Relaxed structures from a DFT study of interstitial Pt in CaF2 (Fm-3m)

They can include metastable forms and reference structures, such as a clean host or a free molecule. Learned potentials proposed many of the starting structures, and made any amorphous part.

A periodic cell (Ca20F40Pt), relaxed in r2SCAN:
61
Lattice="-2.7192 5.4383 8.1575 8.1575 5.4383 2.7192 -8.1575 5.4383 -2.7192" pbc="T T T"
F -6.628 6.705 -1.514
F -4.084 6.786 -1.356
F -4.071 4.03 -1.348
Ca -2.66 2.686 0.006
Ca -5.399 5.363 -0.014
Ca -2.813 8.129 0.113
F -1.254 4.004 1.212
F 1.551 4.178 1.183
F -6.786 6.714 1.249
F -4.019 4.054 1.382
F -4.118 6.756 1.385
F -1.366 6.76 1.413
F 1.38 6.785 1.431
F -4.061 9.511 1.388
F -1.346 9.463 1.39
F 1.357 9.491 1.359
Ca 0.406 2.746 2.349
Ca -2.735 5.439 2.722
Ca 2.786 5.471 2.72
Ca -5.483 8.131 2.709
Ca 0.025 8.097 2.737
Ca -2.717 10.825 2.711
F -0.916 4.454 3.64
F 1.523 4.033 3.985
F -1.283 9.403 4.031
F -4.104 9.507 4.05
F -9.625 9.557 4.043
F 6.913 6.732 4.086
F -4.113 6.807 4.066
F -1.39 6.808 4.114
F 1.409 6.767 4.114
F 4.145 6.784 4.1
F -6.842 9.488 4.067
F 1.421 9.471 4.087
Pt -1.369 13.455 4.114
F -4.256 12.265 4.191
F -1.907 11.621 4.66
Ca 0.021 5.446 5.45
Ca -2.706 8.166 5.415
Ca -5.479 10.805 5.444
Ca 0.05 10.821 5.438
Ca -10.863 10.868 5.436
Ca 2.782 8.143 5.453
Ca -3.15 13.544 5.854
F -4.064 9.485 6.744
F -4.054 6.794 6.79
F -1.347 6.819 6.772
F 1.349 6.764 6.779
F -1.32 9.519 6.754
F 1.432 9.516 6.782
F 1.315 12.218 6.78
F 4.114 9.568 6.928
F -4.275 12.091 6.999
F -1.472 12.311 6.993
Ca 0.104 8.148 8.061
Ca -2.708 10.857 8.155
Ca 2.699 10.927 8.176
Ca -0.037 13.588 8.154
F 1.376 9.493 9.52
F 1.375 12.251 9.515
F 3.901 9.602 9.703

A periodic cell (Ca20F40Pt, charge +4), relaxed in HSE06 with forces of up to 0.27 eV/Å left:
61
Lattice="-2.7192 5.4383 8.1575 8.1575 5.4383 2.7192 -8.1575 5.4383 -2.7192" pbc="T T T"
F -6.889 6.621 -1.579
F -3.944 6.815 -1.282
Ca -3.03 2.663 -0.054
Ca 0.014 2.876 0.016
Ca -5.378 5.468 0.007
Pt -0.019 6.088 0.045
Ca -0.002 10.531 0.027
Ca -2.858 8.321 0.092
F -1.041 4.773 1.039
F -1.063 7.293 1.094
F 3.945 6.818 1.331
F -3.995 4.091 1.362
F 4.109 4.165 1.418
F 1.266 6.333 1.429
F -6.686 6.793 1.369
F -3.97 6.841 1.4
F 1.373 9.293 1.375
F -4.097 9.557 1.441
F -1.41 2.005 1.501
F 1.459 3.689 1.495
F -1.404 9.757 1.541
Ca -2.834 5.451 2.748
Ca -5.443 8.197 2.739
Ca 2.74 5.374 2.837
Ca -2.743 11.026 2.837
Ca 0.029 8.341 2.916
Ca 0.082 2.713 3.076
F -1.394 4.152 3.935
F -1.411 6.839 3.892
F -9.471 9.777 3.945
F 1.371 6.904 4.044
F -6.779 9.558 4.046
F -4.072 9.591 4.023
F -4.202 6.795 4.103
F 4.059 6.78 4.131
F 1.445 9.608 4.118
F 1.35 4.156 4.178
F -4.075 12.34 4.175
F -1.328 9.591 4.266
F -1.303 12.286 4.332
Ca -2.808 8.143 5.124
Ca -2.743 13.789 5.3
Ca 0.032 5.596 5.373
Ca -5.451 10.809 5.371
Ca 2.726 8.182 5.464
Ca 0.118 10.879 5.452
F -1.274 7.497 6.679
F -4.167 9.131 6.708
F 1.398 6.78 6.796
F 1.289 9.533 6.844
F -6.822 9.598 6.788
F 4.001 9.612 6.809
F -4.026 11.773 6.825
F 1.23 12.282 6.802
F -3.952 6.626 7.026
F -1.678 10.267 7.179
F -1.737 12.801 7.199
Ca 0.136 13.766 8.114
Ca 2.661 10.909 8.194
Ca 0.327 8.1 8.26
F 4.062 9.295 9.557

A periodic cell (Ca20F40Pt, charge +3, net moment 1 μB), relaxed in HSE06 with forces of up to 0.27 eV/Å left:
61
Lattice="-2.7192 5.4383 8.1575 8.1575 5.4383 2.7192 -8.1575 5.4383 -2.7192" pbc="T T T"
F -4.15 4.175 -1.375
F -7.02 6.667 -1.385
F -4.044 6.85 -1.32
Ca -3.054 2.697 -0.056
Ca -5.42 5.493 0.023
Pt -0.025 6.097 0.012
Ca -0.037 2.954 0.064
Ca -2.808 8.292 0.069
F -1.082 4.775 1.072
F 3.95 6.82 1.331
F 1.362 9.319 1.328
F -4.006 4.133 1.367
F 4.135 4.17 1.392
F 1.317 6.388 1.388
F -6.705 6.789 1.447
F -4.043 6.85 1.385
F -1.317 7.219 1.371
F -4.066 9.552 1.425
F -1.372 9.836 1.43
F -1.483 2.089 1.547
F 1.471 3.73 1.52
Ca -2.741 5.539 2.709
Ca 2.739 5.367 2.815
Ca -5.404 8.195 2.766
Ca 0.026 8.306 2.844
Ca -2.727 11.031 2.782
Ca 0.104 2.689 3.082
F -1.357 4.164 3.943
F -9.442 9.662 3.943
F 1.378 6.889 4.037
F -4.047 9.625 4.041
F 4.039 6.79 4.112
F -4.105 6.861 4.15
F -1.359 6.857 4.052
F -6.771 9.549 4.067
F -1.313 9.607 4.145
F 1.415 9.595 4.106
F -4.085 12.351 4.145
F 1.382 4.138 4.194
F -1.316 12.266 4.278
Ca -2.72 8.243 5.203
Ca -2.726 13.767 5.287
Ca 0.042 5.562 5.389
Ca 2.743 8.214 5.447
Ca -5.471 10.837 5.381
Ca 0.069 10.871 5.493
F -4.207 9.178 6.708
F 1.371 6.816 6.782
F 1.375 9.546 6.823
F 4.067 9.653 6.784
F -4.111 11.862 6.835
F 1.297 12.265 6.821
F -1.414 7.134 6.854
F -1.49 9.832 6.971
F -1.588 12.582 7.005
F -4.071 6.671 7.102
Ca 0.105 13.714 8.105
Ca -2.658 16.063 8.112
Ca 0.273 8.187 8.199
Ca 2.72 10.933 8.195
F 4.103 9.334 9.525

A periodic cell (Ca20F40Pt, charge +2, net moment 2 μB), relaxed in HSE06:
61
Lattice="-2.7192 5.4383 8.1575 8.1575 5.4383 2.7192 -8.1575 5.4383 -2.7192" pbc="T T T"
F -6.741 6.78 -1.425
Ca -2.703 2.718 0.001
Ca -5.37 5.413 -0.023
Ca 0 5.435 0.015
Ca -2.702 8.156 0.001
F -4.037 4.062 1.347
F -6.676 6.658 1.274
F -3.988 6.767 1.35
F -4.076 9.514 1.348
F -1.318 4.061 1.395
F 1.397 4.089 1.361
F 4.09 4.098 1.363
F -1.338 6.776 1.357
F 1.355 6.786 1.359
F -1.37 9.508 1.363
F 1.336 9.534 1.426
Ca 0.087 2.657 2.493
Ca -2.692 5.423 2.702
Ca 2.753 5.441 2.703
Ca 8.122 5.461 2.743
Ca -5.195 8.091 2.675
Ca -0.029 8.128 2.699
Pt -8.143 8.157 2.722
Ca -2.721 10.858 2.696
F -6.935 9.468 4.018
F 1.333 3.897 4.126
F 1.36 6.711 4.076
F -4.072 6.779 4.097
F -1.39 6.804 4.082
F 4.097 6.777 4.056
F 6.794 6.787 4.105
F 1.397 9.385 4.063
F -4.118 9.52 4.078
F -1.38 9.512 4.065
F -4.007 12.232 4.08
F -1.19 12.284 4.139
F -1.279 4.028 4.215
F -9.606 9.656 4.166
Ca 2.783 8.126 5.406
Ca 0.086 10.625 5.369
Ca -0.055 5.688 5.51
Ca -2.75 8.188 5.471
Ca -5.404 10.893 5.462
Ca -2.928 13.661 5.485
F 1.312 12.285 6.662
F -4.087 6.813 6.812
F 1.413 6.801 6.812
F -1.365 6.929 6.814
F -6.761 9.527 6.772
F -4.064 9.536 6.822
F 1.424 9.509 6.796
F 4.106 9.533 6.781
F -1.328 9.602 6.801
F -6.754 12.244 6.796
F -4.049 12.237 6.809
F -1.298 12.416 6.75
Ca 0.062 8.186 8.177
Ca 2.725 10.891 8.176
Ca -0.056 13.657 8.385
F 4.021 9.546 9.527
F 1.351 12.254 9.481

A periodic cell (Ca20F40Pt, charge +1, net moment 1 μB), relaxed in HSE06:
61
Lattice="-2.7192 5.4383 8.1575 8.1575 5.4383 2.7192 -8.1575 5.4383 -2.7192" pbc="T T T"
F -6.774 6.789 -1.429
Ca -2.719 2.718 -0.003
Ca -5.399 5.407 -0.03
Ca -0.038 5.408 0.024
Ca -2.719 8.157 -0.003
F -6.675 6.709 1.237
F -4.06 4.075 1.345
F 1.383 4.087 1.289
F -4.014 6.782 1.345
F -4.012 9.531 1.346
F -1.354 4.061 1.399
F -1.356 6.789 1.362
F 1.336 6.789 1.425
F -1.355 9.524 1.362
F 1.336 9.524 1.423
Ca 0.114 2.719 2.562
Ca -5.281 8.157 2.62
Ca -2.714 5.433 2.71
Ca 2.758 5.467 2.69
Ca 8.119 5.468 2.744
Pt -8.157 8.156 2.716
Ca -0.028 8.156 2.713
Ca -2.713 10.88 2.71
F 1.486 4.158 3.953
F -6.888 9.499 3.989
F -4.119 6.793 4.067
F -1.399 6.804 4.069
F 1.361 6.838 4.095
F 4.097 6.8 4.064
F 6.804 6.814 4.119
F -4.119 9.52 4.067
F -1.397 9.508 4.068
F 1.362 9.47 4.094
F -4.039 12.231 4.084
F -1.267 4.06 4.161
F -9.64 9.605 4.195
F -1.269 12.252 4.163
Ca -0.002 5.634 5.437
Ca 2.763 8.156 5.421
Ca 0.002 10.679 5.433
Ca -5.444 10.871 5.442
Ca -2.764 8.158 5.45
Ca -2.876 13.595 5.532
F 1.267 12.253 6.709
F -4.097 6.8 6.807
F -1.362 6.844 6.777
F 1.398 6.805 6.803
F -6.803 9.499 6.752
F -4.097 9.514 6.807
F -1.361 9.475 6.775
F 1.399 9.509 6.802
F 4.119 9.52 6.803
F -6.802 12.228 6.79
F -4.146 12.22 6.806
F -1.487 12.156 6.918
Ca 0.028 8.158 8.158
Ca 2.714 10.881 8.161
Ca -0.114 13.595 8.309
F 1.356 9.524 9.508
F 4.014 9.531 9.525
F 1.354 12.253 9.472

A periodic cell (Ca20F40Pt), relaxed in HSE06 with forces of up to 0.23 eV/Å left:
61
Lattice="-2.7192 5.4383 8.1575 8.1575 5.4383 2.7192 -8.1575 5.4383 -2.7192" pbc="T T T"
F -6.854 6.837 -1.36
F -4.256 7.015 -1.242
Ca -2.73 2.716 -0.011
Ca -5.493 5.468 0.016
Ca 0.01 5.511 0.013
Ca -2.732 8.259 0.036
Ca 0.001 10.858 0.018
F -4.133 9.609 1.208
F -4.062 4.096 1.301
F -1.358 6.829 1.306
F 1.398 6.847 1.31
F 1.318 9.537 1.34
F -1.315 4.043 1.425
F 1.344 4.151 1.373
F -6.839 6.781 1.367
F -4.085 6.804 1.374
F -1.367 9.543 1.389
Ca -2.707 5.372 2.649
Ca -0.018 2.701 2.719
Ca 2.732 5.495 2.668
Ca -5.452 8.112 2.669
Ca 0.058 8.158 2.668
Ca -2.718 10.936 2.668
F -3.567 9.024 3.476
F -1.167 6.587 3.919
F 1.374 4.032 4.035
F 1.417 6.787 4.048
F 4.094 6.847 4.039
F -9.509 9.446 4.046
F -6.761 9.618 4.012
F -4.191 12.231 3.998
F -1.369 3.998 4.093
F -3.95 6.604 4.101
F 6.78 6.799 4.069
F -1.145 9.361 4.145
F 1.421 9.528 4.051
F -1.399 12.178 4.063
Pt -4.053 9.526 5.329
Ca 0.076 5.325 5.369
Ca -2.302 7.722 5.376
Ca 2.717 8.205 5.386
Ca -0.031 10.853 5.438
Ca -2.755 13.573 5.416
Ca -5.82 11.299 5.482
F 1.242 6.993 6.71
F -6.969 9.665 6.73
F -3.956 6.85 6.841
F -1.421 9.427 6.847
F 4.07 9.453 6.767
F 1.343 9.605 6.782
F -1.375 12.198 6.782
F 1.378 12.293 6.772
F -4.198 12.439 6.752
F -1.214 6.606 6.871
F -4.487 9.963 7.212
Ca 2.756 10.921 8.138
Ca 0.03 13.643 8.116
Ca -0.067 8.288 8.191
F 1.366 9.616 9.445
F 4.084 9.608 9.517
F 1.402 12.315 9.483

A periodic cell (Ca20F40Pt, charge -1, net moment 1 μB), relaxed in HSE06 with forces of up to 0.15 eV/Å left:
61
Lattice="-2.7192 5.4383 8.1575 8.1575 5.4383 2.7192 -8.1575 5.4383 -2.7192" pbc="T T T"
F -4.098 6.798 -1.316
F -6.809 6.9 -1.348
Ca -2.751 2.772 -0.073
Ca -5.45 5.529 -0.005
Ca -2.707 8.2 0.056
F -4.055 4.226 1.1
F -1.267 4.06 1.196
F -6.776 6.914 1.344
F 1.369 9.644 1.326
F 1.327 4.208 1.385
F 4.006 6.799 1.397
F -4.047 6.886 1.416
F -1.287 6.859 1.381
F 1.371 6.927 1.369
F -4.045 9.616 1.42
F -1.323 9.566 1.445
F 3.853 3.993 1.59
Ca -2.541 5.327 2.475
Ca 0.005 2.817 2.709
Ca -5.451 8.262 2.74
Ca -2.694 10.978 2.694
Ca 2.662 5.538 2.817
Ca 0.065 8.291 2.752
F -1.121 4.333 3.97
F 6.798 6.852 4.01
F -9.588 9.638 4.019
F -6.826 9.607 4.046
F 1.425 4.158 4.105
F 1.419 6.905 4.12
F 4.087 6.881 4.059
F -1.187 7.09 4.142
F -4.046 9.466 4.084
F 1.404 9.635 4.078
F -1.304 9.748 4.098
F -4.069 11.999 4.082
F -1.341 12.411 4.058
Pt -3.96 6.421 4.484
Ca -0.025 5.572 5.436
Ca -0.013 11.076 5.404
Ca -2.914 13.71 5.387
Ca -2.54 8.473 5.498
Ca -5.455 10.954 5.451
Ca 2.762 8.211 5.565
F 4.831 8.863 6.015
F -4.069 6.933 6.69
F -6.811 9.528 6.69
F 1.119 9.631 6.704
F 1.28 6.819 6.808
F -4.072 9.643 6.775
F 1.229 12.348 6.812
F -1.433 12.385 6.764
F -1.382 6.946 6.853
F -1.352 9.704 6.878
F -4.087 12.299 6.885
F 2.976 8.561 7.845
Ca -2.722 5.541 8.146
Ca -2.681 11.008 8.148
Ca -0.051 13.708 8.105
Ca 0.007 8.174 8.179
Ca 2.287 10.627 8.339
F 3.986 9.719 9.755

A periodic cell (Ca20F40Pt, charge -2), relaxed in HSE06 with forces of up to 0.13 eV/Å left:
61
Lattice="-2.7192 5.4383 8.1575 8.1575 5.4383 2.7192 -8.1575 5.4383 -2.7192" pbc="T T T"
F -6.809 6.934 -1.33
Ca -0.021 0.134 0.023
Ca -2.78 2.753 -0.004
Ca -5.478 5.548 -0.037
Ca -2.697 8.229 0.012
F -1.235 4.018 1.143
F -4.169 4.174 1.11
F -4.055 6.875 1.175
F 1.35 9.648 1.327
F 1.342 4.219 1.39
F 3.988 6.839 1.408
F -6.794 6.888 1.353
F -1.288 6.852 1.384
F 1.356 6.927 1.375
F -4.035 9.584 1.417
F 3.9 4.039 1.548
F -1.336 9.55 1.46
Ca -2.592 5.285 2.358
Ca -0.012 2.819 2.743
Ca -5.415 8.174 2.745
Ca -2.715 10.955 2.746
Ca 2.675 5.515 2.812
Ca 0.041 8.288 2.773
F -1.091 4.417 3.906
F -9.574 9.624 4.005
F 1.443 4.136 4.115
F 4.092 6.825 4.062
F 1.467 6.912 4.099
F -4.095 9.476 4.097
F -6.836 9.611 4.057
F 1.349 9.642 4.079
F -1.373 9.745 4.133
F -4.074 12.011 4.109
Pt -3.908 6.315 4.225
F 6.816 6.814 4.188
F -1.323 12.433 4.157
F -1.089 7.17 4.273
Ca -0.004 5.58 5.439
Ca -5.471 10.945 5.426
Ca -0.042 11.045 5.431
Ca -2.898 13.759 5.35
Ca -2.676 8.319 5.533
Ca 2.804 8.266 5.554
F 4.987 8.707 5.875
F -6.837 9.547 6.711
F 1.112 9.667 6.749
F -6.838 12.252 6.737
F 1.317 6.868 6.763
F -4.124 9.682 6.77
F -1.453 12.374 6.801
F 1.183 12.368 6.831
F -1.348 6.896 6.901
F -1.405 9.647 6.865
F -4.095 12.325 6.871
F -4.055 7.011 7.028
F 3.052 8.652 7.783
Ca -2.692 11 8.128
Ca -0.065 13.717 8.113
Ca 0.015 8.216 8.156
Ca 2.392 10.746 8.342
F 4.029 9.721 9.761

A periodic cell (Ca20F40Pt, charge +2), relaxed in HSE06 with forces of up to 0.18 eV/Å left:
61
Lattice="-2.7192 5.4383 8.1575 8.1575 5.4383 2.7192 -8.1575 5.4383 -2.7192" pbc="T T T"
F -6.738 6.781 -1.462
Ca -5.388 5.39 -0.064
Ca -2.719 2.719 -0.003
Ca -2.719 8.156 -0.003
Ca -0.05 5.391 0.056
F -6.652 6.713 1.201
F -4.058 4.074 1.318
F 1.417 4.094 1.254
F -4.008 6.772 1.315
F -4.004 9.54 1.317
F -1.369 6.791 1.368
F -1.368 9.521 1.368
F -1.353 4.058 1.482
F 1.302 6.781 1.46
F 1.3 9.531 1.456
Ca 0.197 2.718 2.509
Ca -5.252 8.155 2.537
Ca -2.755 5.458 2.673
Ca 2.769 5.483 2.657
Pt -8.161 8.153 2.72
Ca -0.054 8.153 2.726
Ca -2.754 10.854 2.675
Ca 8.108 5.486 2.778
F -7.048 9.414 3.82
F 1.516 4.137 3.91
F 4.1 6.799 4.037
F -4.207 6.794 4.055
F -1.455 6.778 4.062
F 1.367 6.848 4.104
F 1.372 9.448 4.099
F -4.207 9.52 4.054
F -1.451 9.534 4.059
F -3.951 12.232 4.097
F 6.804 6.817 4.202
F -9.663 9.601 4.232
F -1.102 3.976 4.324
F -1.109 12.338 4.33
Ca -0.007 5.734 5.442
Ca 2.806 8.153 5.419
Ca 0.007 10.581 5.429
Ca -2.805 8.161 5.452
Ca -5.402 10.897 5.477
Ca -2.903 13.595 5.615
F 1.103 12.338 6.547
F -6.805 9.496 6.668
F -4.099 6.801 6.833
F 1.452 6.779 6.812
F -1.371 6.866 6.772
F -4.1 9.514 6.834
F -1.367 9.466 6.767
F 1.456 9.535 6.809
F 4.209 9.52 6.817
F -6.789 12.23 6.783
F -4.154 12.212 6.835
F -1.518 12.176 6.963
Ca 0.054 8.16 8.144
Ca 2.755 10.856 8.197
Ca -0.197 13.595 8.36
F 1.352 12.256 9.39
F 1.37 9.522 9.502
F 4.008 9.541 9.556

A periodic cell (Ca20F40Pt, charge +4), relaxed in DD-RSH-CAM with forces of up to 0.37 eV/Å left:
61
Lattice="-2.7192 5.4383 8.1575 8.1575 5.4383 2.7192 -8.1575 5.4383 -2.7192" pbc="T T T"
F -6.906 6.613 -1.612
F -4.108 4.159 -1.369
F -3.95 6.818 -1.276
Ca -3.035 2.668 -0.051
Ca 0.009 2.87 0.019
Ca -5.373 5.466 0.011
Pt -0.016 6.101 0.045
Ca -0.001 10.5 0.026
Ca -2.863 8.325 0.1
F -1.011 4.802 1.009
F -1.023 7.326 1.051
F 3.954 6.821 1.327
F -4.005 4.095 1.367
F 4.112 4.162 1.419
F 1.267 6.303 1.404
F -6.682 6.795 1.363
F -3.961 6.84 1.41
F 1.37 9.28 1.37
F -4.107 9.556 1.437
F -1.419 2.068 1.509
F 1.458 3.662 1.498
F -1.413 9.765 1.545
Ca -5.442 8.199 2.741
Ca -2.85 5.445 2.77
Ca 2.737 5.373 2.832
Ca -2.763 11.018 2.837
Ca 0.021 8.342 2.912
Ca 0.081 2.721 3.083
F -1.396 4.154 3.945
F -1.418 6.843 3.892
F -9.462 9.774 3.941
F 1.363 6.903 4.042
F -4.074 9.588 4.026
F -4.203 6.795 4.113
F 4.053 6.782 4.127
F -6.77 9.557 4.051
F 1.442 9.602 4.11
F 1.353 4.153 4.179
F -4.072 12.338 4.174
F -1.327 9.593 4.258
F -1.298 12.287 4.328
Ca -2.807 8.15 5.12
Ca -2.737 13.787 5.3
Ca 0.049 5.585 5.372
Ca -5.45 10.809 5.376
Ca 0.134 10.876 5.432
Ca 2.724 8.178 5.464
F -1.274 7.547 6.678
F -4.17 9.104 6.708
F 1.398 6.781 6.801
F 1.294 9.535 6.84
F 4.002 9.604 6.817
F -4.013 11.74 6.838
F 1.227 12.28 6.793
F -3.938 6.617 7.062
F -1.708 10.279 7.207
F -1.755 12.809 7.219
Ca 0.141 13.767 8.108
Ca 2.656 10.905 8.192
Ca 0.328 8.103 8.259
F 4.066 9.28 9.561

A periodic cell (Ca20F40Pt, charge +3, net moment 1 μB), relaxed in DD-RSH-CAM with forces of up to 0.20 eV/Å left:
61
Lattice="-2.7192 5.4383 8.1575 8.1575 5.4383 2.7192 -8.1575 5.4383 -2.7192" pbc="T T T"
F -4.151 4.176 -1.375
F -7.054 6.646 -1.388
F -4.05 6.857 -1.315
Ca -3.057 2.692 -0.06
Ca -5.412 5.491 0.031
Pt -0.022 6.093 0.016
Ca -0.03 2.934 0.061
Ca -2.815 8.301 0.085
F -1.049 4.788 1.041
F 3.953 6.827 1.323
F -1.301 7.238 1.349
F 1.351 9.297 1.321
F -4.008 4.133 1.365
F 4.142 4.171 1.391
F 1.303 6.34 1.372
F -6.701 6.788 1.443
F -4.037 6.85 1.393
F -4.081 9.555 1.421
F -1.387 9.844 1.442
F -1.486 2.136 1.548
F 1.478 3.69 1.514
Ca -2.74 5.539 2.711
Ca 2.735 5.37 2.808
Ca -5.404 8.198 2.764
Ca 0.012 8.306 2.85
Ca -2.745 11.025 2.789
Ca 0.107 2.685 3.081
F -1.351 4.165 3.942
F -9.434 9.694 3.938
F -1.363 6.856 4.048
F 1.375 6.892 4.035
F -4.049 9.624 4.045
F 4.039 6.792 4.11
F -6.761 9.552 4.067
F 1.415 9.59 4.098
F -4.074 12.359 4.145
F 1.382 4.134 4.187
F -4.111 6.864 4.151
F -1.312 9.607 4.151
F -1.307 12.269 4.286
Ca -2.719 8.242 5.192
Ca -2.713 13.78 5.283
Ca 0.058 5.563 5.38
Ca 2.746 8.213 5.445
Ca -5.468 10.838 5.383
Ca 0.082 10.859 5.478
F -4.201 9.136 6.708
F 1.377 6.818 6.784
F 1.379 9.547 6.818
F 4.074 9.655 6.787
F 1.282 12.265 6.812
F -1.412 7.181 6.854
F -4.098 11.806 6.855
F -1.509 9.865 6.987
F -4.067 6.651 7.133
F -1.642 12.641 7.059
Ca 0.113 13.726 8.097
Ca -2.667 16.04 8.12
Ca 0.284 8.193 8.193
Ca 2.714 10.934 8.189
F 4.108 9.316 9.531

A periodic cell (Ca20F40Pt, charge +2, net moment 2 μB), relaxed in DD-RSH-CAM:
61
Lattice="-2.7192 5.4383 8.1575 8.1575 5.4383 2.7192 -8.1575 5.4383 -2.7192" pbc="T T T"
F -6.743 6.778 -1.432
Ca -2.703 2.718 0
Ca -5.367 5.414 -0.023
Ca -0.002 5.438 0.02
Ca -2.702 8.157 0
F -4.039 4.062 1.347
F -6.68 6.655 1.28
F -4.072 9.514 1.347
F -1.318 4.058 1.4
F 1.395 4.089 1.358
F -3.982 6.765 1.351
F -1.338 6.772 1.358
F 1.357 6.785 1.362
F -1.37 9.507 1.362
F 1.337 9.536 1.433
Ca 0.091 2.653 2.48
Ca -2.692 5.42 2.703
Ca 2.754 5.437 2.7
Ca 8.119 5.461 2.743
Ca -5.183 8.087 2.669
Ca -0.029 8.123 2.696
Pt -8.141 8.157 2.72
Ca -2.723 10.857 2.692
F -6.97 9.462 4.013
F 1.331 3.851 4.128
F 1.362 6.698 4.081
F -4.071 6.778 4.095
F -1.39 6.806 4.082
F 4.097 6.774 4.052
F 6.793 6.785 4.104
F 1.397 9.37 4.068
F -4.124 9.521 4.075
F -1.38 9.51 4.061
F -4.001 12.231 4.084
F -1.154 12.29 4.145
F -1.273 4.022 4.25
F -9.602 9.659 4.159
Ca 2.79 8.12 5.408
Ca 0.093 10.616 5.362
Ca -0.06 5.697 5.516
Ca -2.757 8.193 5.469
Ca -5.402 10.894 5.466
Ca -2.941 13.665 5.49
F 1.306 12.291 6.628
F -1.298 12.462 6.749
F -4.086 6.814 6.812
F 1.413 6.803 6.816
F -1.364 6.944 6.809
F -6.76 9.529 6.773
F -4.064 9.539 6.826
F 1.423 9.507 6.796
F 4.104 9.535 6.782
F -1.329 9.615 6.797
F -6.754 12.245 6.796
F -4.053 12.238 6.811
Ca 0.062 8.19 8.181
Ca 2.725 10.894 8.174
Ca -0.058 13.661 8.397
F 1.37 9.541 9.519
F 4.014 9.549 9.526
F 1.35 12.255 9.478

A periodic cell (Ca20F40Pt, charge +1, net moment 1 μB), relaxed in DD-RSH-CAM with forces of up to 0.18 eV/Å left:
61
Lattice="-2.7192 5.4383 8.1575 8.1575 5.4383 2.7192 -8.1575 5.4383 -2.7192" pbc="T T T"
F -6.775 6.791 -1.43
Ca -2.719 2.718 -0.003
Ca -5.4 5.408 -0.03
Ca -0.039 5.409 0.024
Ca -2.719 8.157 -0.003
F -6.673 6.725 1.238
F -4.06 4.074 1.347
F 1.382 4.084 1.287
F -4.01 6.783 1.346
F -4.008 9.531 1.346
F -1.357 4.061 1.399
F -1.353 6.79 1.362
F 1.338 6.791 1.426
F -1.352 9.523 1.362
F 1.337 9.522 1.424
Ca 0.111 2.719 2.55
Ca -5.266 8.157 2.621
Ca -2.713 5.436 2.71
Ca 2.758 5.466 2.689
Ca 8.119 5.467 2.744
Pt -8.158 8.157 2.716
Ca -0.025 8.156 2.722
Ca -2.713 10.877 2.711
F 1.488 4.142 3.954
F -6.895 9.504 3.982
F -4.119 6.794 4.069
F -1.399 6.803 4.064
F 1.367 6.834 4.096
F 4.098 6.801 4.067
F 6.8 6.815 4.119
F -4.118 9.52 4.069
F -1.397 9.509 4.063
F 1.368 9.474 4.094
F -4.039 12.232 4.083
F -1.261 4.065 4.168
F -9.642 9.589 4.194
F -1.263 12.247 4.17
Ca -0.002 5.652 5.438
Ca -2.756 8.158 5.446
Ca 2.757 8.156 5.425
Ca 0.002 10.661 5.433
Ca -5.444 10.875 5.441
Ca -2.891 13.595 5.53
F 1.261 12.248 6.703
F -4.098 6.801 6.804
F -1.368 6.84 6.777
F 1.398 6.804 6.807
F -6.8 9.499 6.752
F -4.098 9.512 6.804
F -1.367 9.479 6.775
F 1.399 9.51 6.806
F 4.119 9.52 6.802
F -6.805 12.228 6.79
F -4.149 12.221 6.805
F -1.489 12.172 6.917
Ca 0.026 8.158 8.148
Ca 2.713 10.877 8.16
Ca -0.111 13.595 8.321
F 1.353 9.524 9.509
F 4.01 9.531 9.525
F 1.357 12.253 9.471

A periodic cell (Ca20F40Pt), relaxed in DD-RSH-CAM with forces of up to 0.19 eV/Å left:
61
Lattice="-2.7192 5.4383 8.1575 8.1575 5.4383 2.7192 -8.1575 5.4383 -2.7192" pbc="T T T"
F -6.853 6.837 -1.365
F -4.261 7.022 -1.241
Ca -2.722 2.717 -0.001
Ca -5.496 5.468 0.015
Ca 0.01 5.504 0.017
Ca -2.73 8.257 0.029
Ca 0.007 10.856 0.014
F -4.128 9.603 1.2
F -4.061 4.095 1.301
F -1.353 6.828 1.306
F 1.4 6.843 1.311
F 1.314 9.535 1.341
F -1.312 4.042 1.441
F 1.347 4.149 1.372
F -6.837 6.781 1.364
F -4.086 6.802 1.374
F -1.368 9.54 1.386
Ca -0.019 2.695 2.722
Ca -2.705 5.37 2.651
Ca 2.736 5.497 2.665
Ca -5.45 8.118 2.661
Ca 0.063 8.153 2.666
Ca -2.724 10.933 2.656
F -3.609 9.065 3.497
F -1.167 6.583 3.922
F 1.374 4.031 4.032
F 1.418 6.784 4.05
F 4.094 6.844 4.036
F -9.508 9.442 4.048
F -6.767 9.621 4.01
F -4.194 12.236 3.995
F -1.364 3.993 4.098
F -3.936 6.611 4.103
F 6.782 6.796 4.067
F 1.421 9.527 4.05
F -1.403 12.167 4.06
F -1.145 9.336 4.151
Ca 0.074 5.324 5.368
Ca -2.307 7.727 5.366
Ca 2.717 8.205 5.386
Pt -4.054 9.526 5.362
Ca -0.034 10.851 5.434
Ca -2.756 13.572 5.414
Ca -5.825 11.306 5.49
F 1.242 6.999 6.719
F -6.977 9.688 6.719
F -4.212 12.441 6.742
F -3.952 6.839 6.84
F -1.406 9.425 6.845
F 4.072 9.457 6.764
F 1.345 9.609 6.779
F -1.379 12.194 6.78
F 1.384 12.296 6.77
F -1.218 6.605 6.854
F -4.482 9.958 7.236
Ca 2.759 10.921 8.138
Ca 0.033 13.643 8.117
Ca -0.063 8.288 8.191
F 1.364 9.622 9.441
F 4.085 9.606 9.517
F 1.408 12.323 9.483
